| formula | symmetry | system | measured | functional | remark | top zone-centre optical mode [cm⁻¹] |
|---|---|---|---|---|---|---|
| orthorhombic Cu2ZnSiS2Se2 | Fmm2, no. 42 | 6 GPa | - | SevenNet-l3i5 (machine-learned potential) | without LO-TO splitting | 477 |
| orthorhombic CoAu5 | Cmmm, no. 65 | - | - | PBEsol | not the ground state; without LO-TO splitting | 166 |
| Ti2TaMoNb2C6 | C2 | -1.5% biaxial strain in the (001) plane | - | r2SCAN | without LO-TO splitting | 728 |
| 3R-molybdenum diselenide | R3m, no. 160 | uniaxial strain ∥ [1-100]: +1% | MoSe2 (monolayer, P63/mmc): highest zone-centre phonon = 355.1 cm⁻¹ (monolayer, 4 K, near-resonant Raman) | rVV10 | without LO-TO splitting | 326 |
| monoclinic In2ZnGeN4 | Pm, no. 6 | - | - | r2SCAN | without LO-TO splitting | 704 |
| InGaAsP | P-4m2 | +0.75% uniaxial strain along [001] | - | PET-OMat-S (machine-learned potential) | without LO-TO splitting | 325 |
| Fe3Al2Pb | P-3m1 | - | - | PET-OMat-S (machine-learned potential) | without LO-TO splitting | 296 |
| Pd2Ga2Al | P-3m1 | - | - | PBEsol | without LO-TO splitting | 311 |